Simulation summary

Within GW (G0W0@PBE), GaAlN2 (space group P3m1, No. 156) is found to have a calculated electronic band gap of 4.05 eV. Within HSE06@PBE, SiGe5N8 (space group Pm, No. 6) (ε_biax = +0.8% in the (001) plane) is found to have a calculated electronic band gap of 3.92 eV. Within r2SCAN, GaAl6N7 (space group R3m) (+0.5% biaxial strain in the (0001) plane) is found to have a calculated electronic band gap of 3.45 eV. La8N4S3Se3 (space group Pm, No. 6) was studied in HSE06@PBE, where its calculated electronic band gap equals 1.89 eV. Within PW91, TlReS4 (space group I4_1/amd, No. 141) is found to have a calculated electronic band gap of 0.80 eV. Within PBE, Nb2AsP (space group Imm2, No. 44) (+3.6% [100]/[010] shear strain) is found to have a calculated electronic band gap of 0.00 eV. A two-dimensional (2D) nanosheet of ZnSiS3 was studied in HSE06, where its calculated electronic band gap equals 0.00 eV. Within PBEsol, hexagonal La2O3 (ε_biax = +1% in the (0001) plane) is found to have a calculated electronic band gap of 3.68 eV. Measurements on unstrained La2O3 (P-3m1) find a band gap of 5.5 eV (optical edge). Within PBE, monoclinic BaBiO3 (space group C2/m, No. 12) (ε_biax = +1% in the (001) plane) (remark: doubtful: the gap is so narrow that the bands may be crossed or inverted) is found to have a calculated electronic band gap of 0.07 eV. 2H-AlN was studied in HSE06, where its calculated electronic band gap equals 5.55 eV. In experiments on AlN (P63mc), the band gap is 5.9 eV. Cs2AuGaCl6 (space group Fm-3m, No. 225) (lattice parameters set to Rb2AuGaCl6 values) was studied in HSE03, where its calculated electronic band gap equals 0.21 eV. Ti2Pt2SiGe (space group P-4m2) (-2.4% uniaxial strain along [100]) was studied in HSE06, where its calculated electronic band gap equals 1.51 eV. Ga4Sb3Bi (space group P1, No. 1) (Cm ordering, 42% unlike pairs) was studied in vdW-DF2, where its calculated electronic band gap equals 0.00 eV. A two-dimensional (2D) nanosheet of GeBiSbTe4 was studied in PBEsol, where its calculated electronic band gap equals 0.82 eV. RuNbO4 (space group Cmmm, No. 65) was studied in revPBE, where its calculated electronic band gap equals 0.00 eV. Within PBE, Li5NbO5 (space group C2/m, No. 12) is found to have a calculated electronic band gap of 3.10 eV.